Calculated properties

tungsten sulfoselenide (P-3m1), uniaxially strained by -1.2% along [1-100] by PBE+D3(BJ) => electron band mass 0.47 m_0
Ge3Si3P4As2, two-dimensional crystal, biaxial in-plane strain ε = +1% by PBEsol => average nearest-neighbor distance 2.326 Å, z_max − z_min of the atomic positions 4.940 Å, shortest Si nearest-neighbour distance 2.265 Å, largest Si–ligand distance in the first coordination shell 2.415 Å
Ta2NbW2C5 (C2/m), uniaxially strained by +1.5% along [001] by r²SCAN => lattice parameter a 10.40 Å, lattice parameter b 3.115 Å, c lattice constant 7.780 Å, crystal density 13.38 g/cm^3, average nearest-neighbor distance 2.183 Å, shortest W nearest-neighbour distance 2.145 Å
cubic LAO by GW (G0W0 from PBE) => calculated E_gap 4.63 eV [observed: LaAlO3 (R-3c): band gap 5.6 eV (single crystal, optical measurement)]
V4CN3 (Cmmm) by MACE-MPA-0 (machine-learned potential) (remark: without LO-TO splitting) => highest optical phonon frequency at Γ 579 cm-1
silicon dioxide (Fd-3m), biaxially strained by +1% in the (111) plane by non-SCC DFTB (tight binding) => energy difference ΔE with respect to the unstrained lattice 2.972 meV/atom, mean in-plane stress (negative in compression) 2.920 GPa
lead hafnate (I4/mcm) by PBE => heat of formation -2.58 eV per atom
YSc4GaN6 (Cm) by SevenNet-0+D3(BJ) (machine-learned potential) => heat of formation -1.72 eV per atom
LiMgAlF6 (P312) by PBEsol (remark: without LO-TO splitting) => highest optical phonon frequency at Γ 576 cm-1
Zr3CN (R-3), uniaxially strained by -1.6% along [0001] by PBEsol => average volume per atom 14.5 Å³/atom
WC-type vanadium mononitride by PW91 => average Fermi velocity 2.435 10⁵ m/s
YScInN3 (P3m1) by PET-OMat-S (machine-learned potential) => heat of formation -1.13 eV per atom
Pb3PtS8 (R-3m) by PBE => average volume per atom 26.3 Å³/atom
AuZn2Ga2 (Ccc2), -1% biaxial strain in the (010) plane by PBE => lattice parameter a 5.101 Å, lattice parameter b 12.22 Å, c lattice constant 5.766 Å, crystal density 8.635 g/cm^3, average nearest-neighbor distance 2.649 Å, shortest Zn nearest-neighbour distance 2.629 Å
GeSi2N4 (P21/m), +1.5% biaxial strain in the (001) plane by HSE06@PBE => calculated E_gap 5.02 eV
LaCeNiO4 (I4mm) by PET-OMat-S (machine-learned potential) (remark: doubtful: it relaxed to a cell whose proportions differ from the given one's by over 8%) => B0 141 GPa
Cs2CdSnBr2Cl4 (I4/mmm) by PET-MAD-S 1.6 (machine-learned potential) => average volume per atom 33.4 Å³/atom
ordered Sn0.25Ge0.125Si0.625 (Cm), uniaxially strained by -2% along [100] by MACE-MPA-0 (machine-learned potential) => energy difference ΔE with respect to the unstrained lattice 2.743 meV/atom, uniaxial stress (tension positive) -1.820 GPa
Pb2TiSnO6 (P4/mmm) by PBEsol => average volume per atom 12.8 Å³/atom
Pd2NCl (P42) by PBE => lattice parameter a 7.235 Å, c lattice constant 6.068 Å, crystal density 5.486 g/cm^3, average nearest-neighbor distance 1.991 Å
ordered Mo0.5W0.5S0.5Se1.5 (P3m1) by GLLB-SC => direction-averaged hole mass mh (harmonic mean) 0.914 m_0
PbSb2Te4, two-dimensional crystal by HSE06 => ionization energy 5.43 eV
ordered InGa0.5Al0.5O3 (R3) by PBEsol => calculated E_gap 2.17 eV
ordered SnHf0.5Ti0.5O3 (Pmm2), using the Pb2HfTiO6 cell parameters by PBE (remark: without LO-TO splitting) => highest optical phonon frequency at Γ 734 cm-1